DFT results

r2SCANh predicts that CaLaO2 (R-3m) has a calculated E_g of 0.00 eV.

HSE06 hybrid DFT predicts that cubic HfTe3O8 (Ia-3) has a calculated E_g of 5.26 eV.

HSE06 hybrid DFT gives tetragonal niobium pentoxide (P41212) a calculated E_g of 3.63 eV. When Nb2O5 (Pbam) is measured, the band gap is 3.35 eV (powder, diffuse reflectance).

HSE06 hybrid DFT gives tetragonal Ra2CaH2O2 (I4/mmm) a calculated E_g of 4.10 eV.

HSE06 with spin-orbit coupling gives BiTeS (C2/m) a calculated E_g of 0.00 eV.

HSE06 hybrid DFT predicts that monoclinic Cu2S3 (C2) has a calculated E_g of 0.93 eV.

HSE06 hybrid DFT gives 2H-vanadium disulfide (P63/mmc) a calculated E_g of 0.71 eV.

HSE06 hybrid DFT gives pseudobrookite Sc2TiO5 a calculated E_g of 4.92 eV.

HSE06 hybrid DFT predicts that monoclinic SrSiN2 (P21/c) has a calculated E_g of 4.08 eV. Measurements on it find an optical gap of 4.2 eV (roughly, at an unstated temperature).

HSE06 hybrid DFT predicts that hexagonal ordered WTe0.5Se1.5 (P-6m2) has a calculated E_g of 1.08 eV.

HSE06 hybrid DFT gives tetragonal AgCuZnSnTe4 (I-4) a calculated E_g of 0.43 eV.

HSE06 hybrid DFT predicts that tetragonal PbGeO4 (I41/a) has a calculated E_g of 1.22 eV.